α-oxygen, at p = 3 GPa; rVV10; average volume per atom: 13.5 Å^3/atom
Ag₂B₂TeS₂Se in #5, (001) plane strained biaxially by +2.4%; DFT-PBEsol; average volume per atom: 18.3 Å^3/atom
ScZrSnN in P-6m2; DFT-PBEsol; average volume per atom: 16.6 Å^3/atom
MgCdZn2Te3S in Cm; DFT-PBEsol; average volume per atom: 28.0 Å^3/atom
GaIn₂Zn₃Pd₃Rh₃ in #35; DFT-PBEsol; average volume per atom: 14.6 Å^3/atom
Zr₃S₂Se₄ in #146, at p = 1 GPa; HSE06+D3; average volume per atom: 24.1 Å^3/atom
Au2CuIn2Sn in R3m; PET-MAD-S 1.6 (machine-learned potential); average volume per atom: 21.9 Å^3/atom
SnCr₂ in #139; DFT-r2SCAN; average volume per atom: 14.2 Å^3/atom
SnAuSb in #156, at p = 3 GPa; PET-MAD-S 1.6 (machine-learned potential) (remark: doubtful: it relaxed to a cell whose proportions differ from the given one's by over 8%); average volume per atom: 24.1 Å^3/atom
L12 Rh₃Ti, +3% [001] uniaxial strain; optB88-vdW; average volume per atom: 14.4 Å^3/atom; vs expt.: unstrained Rh3Ti (Pm-3m): volume = 13.96 Å³/atom (diffraction)
Sr₂AsBr in #166, (0001) plane strained biaxially by +3.6%; DFT-PBEsol; average volume per atom: 33.1 Å^3/atom
Ag₂CS₃ in #11; DFT-r2SCAN; average volume per atom: 20.9 Å^3/atom